Simulation summary

Task: estimate the r2SCAN result for the ThCr2Si2-type Ir2LaSi2(100) surface (4.1 Å film).
Answer: density of states N(E) averaged over approximately EF ± 0.2 eV 0.664 states/eV per atom

Q: What does PET-OMAD-S (machine-learned potential) give for cubic Si3As4 (space group No. 215)?
A: The Voigt–Reuss–Hill shear modulus is 41.25 GPa, the isotropic Young's modulus in the Voigt–Reuss–Hill (VRH) scheme is 101.1 GPa, the C11 is 100.2 GPa, the C12 is 42.06 GPa, the C44 is 52.12 GPa and the ν (Hill average) is 0.226.

Task: estimate the HSE06@PBE result for a Hg_{Zn} center in rhombohedral ZnSnTe2 (space group No. 160) (1 in 7).
Answer: calculated largest Eg near the Fermi energy 0.595 eV and calculated E_LUMO − E_HOMO 0.595 eV

Q: What does LDA give for a neutral Li vacancy in inverse perovskite LiSrH3 (space group Pm-3m) (40-atom cell, from the pure elements)?
A: The ΔEf is 3.03 eV.

Task: estimate the PBE result for rhombohedral SnZnCdGeO6 (space group No. 146).
Answer: vt (polycrystal) 2.357 km s⁻¹ and Debye temperature from elastic constants 335.3 K

Task: estimate the MACE-MPA-0 (machine-learned potential) result for the (100) surface of Tl2CdGeTe4 (space group I-42m) (4.2 Å film).
Answer: γ_surf 0.10 J/m2

Q: What does HSE06 give for the NaCl-type strontium oxide(001) surface (10.4 Å film)?
A: The calculated band gap Eg is 3.37 eV.
When bulk SrO (Fm-3m) is measured, the band gap is 5.8 eV.

Q: What does LDA give for a Ti_{Al} center in corundum (alumina) (1 in 16)?
A: The net spin magnetic moment per cell is 1 Bohr magnetons and the maximum spin magnetic moment on a single atom is 0.987 Bohr magnetons.

Task: estimate the vdW-DF-cx result for the (110) surface of B2 CoAl (space group Pm-3m) (10.0 Å film).
Answer: WF 5.00 eV

Q: What does HSE06 give for ScInN2 (space group P4/mmm)?
A: The calculated band gap Eg is 1.69 eV.

Q: What does rev-vdW-DF2 give for a two-dimensional crystal of alpha-tin monoxide (3 layers)?
A: The calculated band gap Eg is 0.52 eV.
In experiments on SnO (P4/nmm), the optical gap is 4.2 eV (nanostructure, 1 layer, electron energy-loss onset).

Task: estimate the PBEsol result for tetragonal AlIn2Sb3 (space group No. 119).
Answer: unit cell dimension a 4.522 Å, lattice parameter c 19.12 Å, calculated density 5.283 g/cm3, average nearest-neighbor distance 2.746 Å and minimum nearest-neighbour distance 2.689 Å

Task: estimate the PBE result for Fe substituting for Ga in GaAlAsSb (space group Pmm2) (25% Fe) (remark: doubtful: the moment doesn't fit the electron count, so bands are partly filled on this k-mesh).
Answer: net spin magnetic moment per cell 3.521 Bohr magnetons and maximum spin magnetic moment on a single atom 2.965 Bohr magnetons

Q: What does PBEsol give for the monoclinic VTaO5(010) surface (space group No. 11) (9.3 Å film)?
A: The average nearest-neighbor distance is 1.792 Å, the film thickness (nucleus to nucleus) is 8.539 Å and the minimum nearest-neighbour distance is 1.599 Å.

Task: estimate the PBEsol result for a V_{Y}^× center in B1 yttrium antimonide (32-atom cell).
Answer: density of states N(E) averaged over approximately EF ± 0.4 eV 0.294 states/eV per atom

Q: What does PET-MAD-S 1.6 (machine-learned potential) give for the Heusler SnAg2Li(110) surface (space group No. 225) (4.6 Å film)?
A: The γ_surf is 0.64 J/m2.